DFT results

rhombohedral carbonyl sulphide [#160] (pressurized to 3 GPa) was studied in DFT-LDA, where its volume equals 15 Å³/atom.

Within SevenNet-l3i5 (machine-learned potential), Sr2PtH4 [I4/mmm] (+2% biaxial strain in the (001) plane) is found to have a volume of 15 Å³/atom.

tetragonal Nb5Au [#123] was studied in DFT (r2SCAN), where its volume equals 18 Å³/atom.

Within hybrid DFT (HSE06), TiNb2VN4 [Pmm2] is found to have a volume of 10 Å³/atom.

monoclinic BiSbSe2Te [#11] (pressurized to 2 GPa) was studied in rVV10, where its volume equals 30 Å³/atom.

orthorhombic Ca2Co2BSi [#71] ((100) plane strained biaxially by -2%) was studied in PET-OMAD-S (machine-learned potential), where its volume equals 17 Å³/atom.

orthorhombic Hf3AgAu2Zn6 [#71] was studied in PET-OMat-S (machine-learned potential), where its volume equals 17 Å³/atom.

Within Stillinger-Weber (force field), cadmium(II) telluride is found to have a volume of 34 Å³/atom. Experiment gives it a volume of 34.01 Å³/atom (diffraction).

Within N12, Rb3OI [Pm-3m] is found to have a volume of 35 Å³/atom.

Ga2BN2P [Imm2] (+1% uniaxial strain along [001]) was studied in DFT (PBEsol), where its volume equals 12 Å³/atom.

tetragonal InGaAl2N4 [#111] ((001) plane strained biaxially by -1%) was studied in DFT (PBEsol), where its volume equals 12 Å³/atom.

Within DFT-LDA, orthorhombic TiTa2C3 [#71] is found to have a volume of 10 Å³/atom.

Cs2RbSbF6 [Fm-3m] was studied in SOGGA, where its volume equals 22 Å³/atom.

Within DFT-LDA, orthorhombic plumbous chloride is found to have a volume of 24 Å³/atom. Experiment gives it a volume of 25.91 Å³/atom (diffraction).

Within DFT (r2SCAN), orthorhombic Y2ZrScP2 [#71] is found to have a volume of 21 Å³/atom.

tetragonal Ga2AlPAs2 [#119] ((001) plane strained biaxially by +1.6%) was studied in PET-OMAD-S (machine-learned potential), where its volume equals 22 Å³/atom.